Computed values

NbWS2Se2 (P-6m2) / GFN1-xTB (tight binding) (remark: without LO-TO splitting) / highest optical phonon frequency at Γ 433 cm-1
Li2Mg2NP (#160) / SevenNet-0 (machine-learned potential) / bulk elastic modulus 81 GPa
ordered Ta1.6Nb0.4C (#12), [100] axis strained uniaxially by +4.5% / DFT-PBEsol / lattice constant a 19.73 angstrom / b-axis length 3.107 angstrom / unit-cell edge length c 7.062 angstrom / mass density 13.49 g/cm³ / mean NN distance 2.180 angstrom / shortest Ta–X distance (X in the first shell) 2.177 angstrom
O4TiV (#119), biaxial ε∥ = +1.2%, (001) plane / DFT-PBE / out-of-plane strain normal to (001) -1.795 %
ordered Mg0.2Zn0.8O (#160), biaxial ε∥ = +3%, (0001) plane / DFT-PBE / average electron effective mass 0.16 m_e
Lu3Sc5Se (P-62m) / PET-OMat-S (machine-learned potential) / volume per atom 25 Å³/atom
tungsten(IV) selenide, nanosheet, biaxial strain ε∥ = +1% / DFT (r2SCAN) / electron affinity χ 3.9 eV
CrFeSi2 (#4) / DFT-PBE / net spin moment 0.3 Bohr magnetons per atom
zinc monoselenide, biaxial ε∥ = +3%, (001) plane / DFT-PBE / volume per atom 25 Å³/atom [lab value: unstrained ZnSe (F-43m): volume 22.55 Å³/atom (diffraction)]
calcium orthosilicate (#14), [100] axis strained uniaxially by -3% / MACE-MPA-0+D3(BJ) (machine-learned potential) / energy difference ΔE with respect to the unstrained lattice 4.317 meV atom⁻¹ / uniaxial stress σ (positive in tension) -3.306 GPa
NSiVZr (#160) / MACE-MPA-0 (machine-learned potential) / bulk elastic modulus 124 GPa
Ag2BrCl2Li (#156) / DFT-PBEsol / volume per atom 20 Å³/atom